Computed values

crystal  symmetry  system  experiment  functional  remark  result
rhombohedral AgPdPtB  R3m  (11-20) surface plane, 6.1 Å slab  -  HSE  doubtful: it includes the strain energy of another functional's geometry  surface energy 1.36 J/m2
Rb2VCl3F  Immm  (100) surface, 8.4 Å film  -  HSE  not the ground state  largest spin moment on one atom 2.359 μB
HfZrS2Te2  -  neutral Te vacancy in a sheet, 36-atom cell, from the pure elements  -  PET-OMat-S (machine-learned potential)  -  formation energy 1.77 eV
Y2SbTe  P4/mmm  As substituting for Sb, 1 in 8  -  r2SCAN+SOC  doubtful  density of states within about 0.4 eV of the Fermi level 0.354 states/eV per atom
TiPt3Te8  P-3m1  neutral Te vacancy (site 1 of 4), 36-atom cell  -  HISS  -  density of states within about 0.4 eV of the Fermi level 0.316 states/eV per atom
Co4ZnGa3  R-3m  (11-20) surface, 10.0 Å film  -  SG4  -  work function 4.80 eV
TiTa2Ru4Al  P4/mmm  (110) surface, 6.6 Å film  -  r²SCAN  -  mean distance to the nearest neighbour 2.603 Å; distance between the film's outermost nuclei 4.706 Å; shortest distance between two atoms 2.540 Å
tetragonal MgNaSb  P4/nmm  -  a = 4.653, c = 7.64 Å (diffraction)  r²SCAN  -  lattice constant a 4.642 Å; lattice constant c 7.637 Å
triclinic SnNi<sub>8</sub>As<sub>2</sub>  P-1  -  -  DFT-LDA  doubtful: it includes the strain energy of another functional's geometry  formation energy -0.25 eV/atom
rhombohedral ZnLaSbS  R-3m  point defect Hf<sub>La</sub>, site fraction 1/8  -  AM05  doubtful: it includes the strain energy of another functional's geometry  substitution energy 2.39 eV
TiCo2Ni3Al4  P4mm  -  -  AM05  -  formation energy -0.58 eV/atom
orthorhombic Pd<sub>4</sub>Pt<sub>3</sub>Hf  Immm  (010) surface plane, 9.9 Å slab  -  HSE  -  density of states within about 0.2 eV of the Fermi level 0.419 states/eV per atom
TiRuFeGe  F-43m  (110) surface, 6.2 Å film  -  DFT-LDA  doubtful: it includes the strain energy of another functional's geometry  surface energy 2.70 J/m2
hexagonal NiPdCo<sub>2</sub>  P-6m2  (11-20) surface plane, 7.7 Å slab  -  DFT-LDA  -  density of states within about 0.2 eV of the Fermi level 1.297 states/eV per atom; spin polarisation near the Fermi level -78.82 %; largest spin moment on one atom 1.888 μB
Sn<sub>3</sub>NbS<sub>8</sub>  -  point defect Ta<sub>Nb</sub> in a sheet, site fraction 1/4  -  r2SCAN+SOC  doubtful: it includes the strain energy of another functional's geometry  substitution energy -0.18 eV
tetragonal MnSc<sub>2</sub>Mg  P4/mmm  point defect Sc<sub>Mg</sub><sup>0</sup>, 32 atoms/cell  -  PBEsol+DMFT  -  largest lasting moment of a d shell in the paramagnet 1.273 μB; largest instantaneous moment of a d shell 2.266 μB
orthorhombic Cu<sub>2</sub>Pd<sub>5</sub>Sb  Fmmm  point defect V<sub>Pd</sub><sup>0</sup> (site 1 of 3), relative to the pure elements, supercell of 32 atoms  -  GGA-PBEsol  -  formation energy 0.66 eV
orthorhombic TiHfSr<sub>4</sub>O<sub>8</sub>  Cmmm  -  -  CAM-B3LYP  -  calculated band gap 7.32 eV
tetragonal ordered ZnS0.25Se0.25Te0.5  I-42m  -  -  r²SCAN  -  electron effective mass 0.14 m_e
PtSbSe  Pmn21  -  -  SCAN+rVV10  doubtful: it includes the strain energy of another functional's geometry  formation energy -0.48 eV/atom
cubic SnCr<sub>4</sub>S<sub>8</sub>  F-43m  (001) surface plane, 15.0 Å slab  -  HSE  doubtful  calculated band gap 0.48 eV
rhombohedral TiBaH<sub>4</sub>  R-3m  -  -  PET-OMat-S (machine-learned potential)  -  formation energy -0.22 eV/atom
tetragonal Rh<sub>6</sub>MnNb  P4/mmm  point defect Hf<sub>Nb</sub>, site fraction 1/4  -  r²SCAN  -  substitution energy -0.61 eV
BaGaSbF  P4/nmm  neutral N interstitial, 32-atom cell  -  r²SCAN  doubtful  density of states within about 0.4 eV of the Fermi level 0.154 states/eV per atom
rhombohedral WNb<sub>3</sub>S<sub>8</sub>  R-3m  -  -  r2SCAN+D3(BJ)  -  formation energy -1.09 eV/atom
BaZrN2  P4/nmm  (100) surface, 10.3 Å film  -  HSE  -  electron affinity 1.19 eV
hexagonal W<sub>2</sub>NbZrN<sub>4</sub>  P-6m2  -  -  HSE  -  density of states within about 0.2 eV of the Fermi level 0.155 states/eV per atom
tetragonal AuNb<sub>8</sub>  I4/mmm  -  -  GGA-PBEsol  -  elastic constant C33 273.1 GPa; elastic constant C44 53.15 GPa; Poisson's ratio (Hill average) 0.371; longitudinal speed of sound in a polycrystal 5.129 km/s; transverse speed of sound in a polycrystal 2.319 km/s; elastic Debye temperature 300.1 K
cubic PtSnGe  F-43m  -  -  optB88-vdW  -  volume 22.0 Å³/atom
rhombohedral In<sub>4</sub>HgP<sub>4</sub>S  R3m  (11-20) surface plane, 4.2 Å slab  -  HSE  -  ionization potential 5.95 eV
monoclinic VY<sub>2</sub>O<sub>5</sub>  C2/c  point defect Ta<sub>Y</sub> (6-fold site), site fraction 1/8  -  r²SCAN  -  net spin moment of the cell 6 μB; largest spin moment on one atom 1.481 μB
orthorhombic IrPTe  Pbca  (001) surface plane, 18.3 Å slab  -  DFT-LDA  -  ionization potential 5.04 eV